Calculated properties

Task: estimate the DFT-HSE06 result for Rh<sub>3</sub>HfGe<sub>2</sub>(10-10) surface (space group P6<sub>3</sub>/mmc) (3.7 Å film).
Answer: WF 4.55 eV

Task: estimate the LDA (VWN) result for V<sub>Bi</sub> (q = 0) in BiCuCa (space group Pnma) (24-atom cell).
Answer: theoretical highest occupied to lowest unoccupied eigenvalue gap 0.000 eV

Task: estimate the Stillinger-Weber (force field) result for CdZn<sub>2</sub>S<sub>3</sub>(110) surface (space group Cmc2<sub>1</sub>) (11.7 Å film).
Answer: surface energy γ 1.06 J/m2

Q: What does DFT-PBEsol give for HfCs<sub>2</sub>Cl<sub>4</sub>Br<sub>2</sub>(100) surface (space group C2/m) (12.7 Å film)?
A: The E<sub>vac</sub> − E<sub>CBM</sub> is 2.39 eV.

Q: What does r2SCAN+rVV10 give for Ta substituting for W in triclinic CuWO4 (space group P-1) (1 in 4) (remark: not the ground state)?
A: The total spin magnetic moment of the cell is 3 Bohr magnetons and the maximum site-projected spin moment is 0.696 Bohr magnetons.

Q: What does HSE03+SOC give for Nb<sub>V</sub> (next to 4 Al and 8 V) in Al<sub>3</sub>V<sub>5</sub> (space group C2/m) (1 in 20)?
A: The D(E) averaged from about 0.4 eV below to about 0.4 eV above E<sub>F</sub> is 0.590 states/eV per atom.

Q: What does DFT-HSE06 give for GaNiFeMn (space group F-43m)?
A: The magnetic moment is 1.56 μ_B/atom.
Measurements on it find a saturation moment per atom of 0.8625 μB (5 K, SQUID magnetometry).

Q: What does r2SCAN-L give for Zn substituting for Ni in NiCr2S4 (space group I41/amd) (1 in 4) (remark: doubtful)?
A: The D(E) averaged from about 0.4 eV below to about 0.4 eV above E<sub>F</sub> is 0.410 states/eV per atom, the near-E<sub>F</sub> spin polarization is 79.50 %, the total spin magnetic moment of the cell is 18.14 Bohr magnetons and the maximum site-projected spin moment is 2.722 Bohr magnetons.

Task: estimate the DFT-HSE06 result for V<sub>C</sub> (q = 0) (site 4 of 6) in TiSi<sub>2</sub>C<sub>3</sub> (space group Cm) (48-atom cell).
Answer: theoretical max. energy gap near E<sub>F</sub> 1.037 eV, theoretical highest occupied to lowest unoccupied eigenvalue gap 1.037 eV, total spin magnetic moment of the cell 2 Bohr magnetons and maximum site-projected spin moment 0.449 Bohr magnetons

Task: estimate the r2SCAN+SOC result for an ultrathin sheet of TiCu<sub>2</sub>Te<sub>3</sub> (space group P2<sub>1</sub>/m) (1 layer) (remark: doubtful: it includes the strain energy of another functional's geometry).
Answer: ΔE<sub>f</sub> -0.46 eV/atom

Task: estimate the DFT-PBEsol result for Al<sub>3</sub>Co (space group P-3m1).
Answer: longitudinal sound velocity v<sub>l</sub> (polycrystalline) 6.385 km s⁻¹, v<sub>t</sub> (polycrystal) 3.230 km s⁻¹ and θ<sub>D</sub> from the mean sound velocity 447.4 K

Task: estimate the DFT-r2SCAN result for Mn<sub>Hf</sub> in Rh<sub>6</sub>TiHf (space group P4/mmm) (1 in 4).
Answer: lattice parameter along the a axis 5.456 Å, c-axis lattice parameter 3.852 Å, mean distance between the dopant and its 12 nearest neighbours 2.705 Å and lattice volume change on a per-atom basis -1.042 %

Q: What does DFT-HSE06 give for InAu<sub>2</sub>(100) surface (space group Cmc2<sub>1</sub>) (4.4 Å film) (remark: doubtful: it includes the strain energy of another functional's geometry)?
A: The surface energy γ is 0.66 J/m2.

Q: What does rigid-ion Morse (force field) give for Al<sub>2</sub>O<sub>3</sub>(10-10) surface (space group P6<sub>3</sub>/mmc) (5.2 Å film)?
A: The surface energy γ is 2.31 J/m2.
Experiment gives Al2O3 (phase not stated) a mean surface energy of 0.905 J/m² (face).

Task: estimate the DFT-r2SCAN result for Re<sub>Mo</sub> (site 2 of 3) in Mo<sub>6</sub>VNb (space group P4/mmm) (1 in 24).
Answer: D(E) averaged from about 0.4 eV below to about 0.4 eV above E<sub>F</sub> 0.498 states/eV per atom

Task: estimate the HSE06+D3 result for Bi<sub>2</sub>SSe<sub>2</sub> (space group R3m).
Answer: theoretical VBM–CBM gap 1.26 eV